Calculated properties

barium tungsten sulfide Ba3WS6 (Fm-3m, #225) by vdW-DF (remark: without LO-TO splitting) -> highest-frequency Γ mode without LO–TO splitting 430 cm⁻¹
ordered GaTe0.25Se0.5S0.25 (P3m1, #156), ordered, space group P3m1, 12% unlike pairs by r2SCAN (remark: doubtful: it includes the strain energy of another functional's geometry) -> E_form -0.61 eV atom⁻¹
delafossite CuScO2 (R-3m, #166) by rigid-ion Morse (force field) -> average volume per atom 12.7 Å3/atom [expt.: volume 12.75 Å³/atom (diffraction)]
ordered Ga0.5Al0.5As (P-4m2, #115), same cell size and shape as GaAlP2 by PBE -> total (electronic + ionic) dielectric constant 12.0
GeSi5 (P3m1, #156) by r2SCAN -> average volume per atom 20.5 Å3/atom
yttrium aluminum silicide YAl2Si2 (P-3m1, #164) by LDA -> mean density of states in a window of roughly ±0.2 eV centred on E_F 0.330 states/eV per atom
Pt-Cu compound PtCu (C2/m, #12), ordered variant in R-3m by LDA -> mean density of states in a window of roughly ±0.4 eV centred on E_F 0.476 states/eV per atom
ordered Mo0.5W0.5S2, sheet by LAK -> E_vac − E_CBM 4.19 eV
AlBAs2 (P-62m, #189) by r2SCAN+rVV10 -> mean density of states in a window of roughly ±0.4 eV centred on E_F 0.101 states/eV per atom
La-In-Sn compound LaIn2Sn (P4/mmm, #123), under biaxial strain of +0.5% in the (110) plane by PBE -> total energy per atom referenced to zero strain 0.378 meV atom⁻¹, average in-plane normal stress (+ tensile, − compressive) 0.443 GPa
lead bismuth tantalum oxide Pb2BiTaO6 (P4/mmm, #123) by SCAN -> mean density of states in a window of roughly ±0.2 eV centred on E_F 0.165 states/eV per atom
ordered Si0.5Ge0.375Sn0.125 (Pm, #6), under biaxial strain of +1% in the (001) plane by PBEsol -> total energy per atom referenced to zero strain 2.214 meV atom⁻¹, average in-plane normal stress (+ tensile, − compressive) 1.646 GPa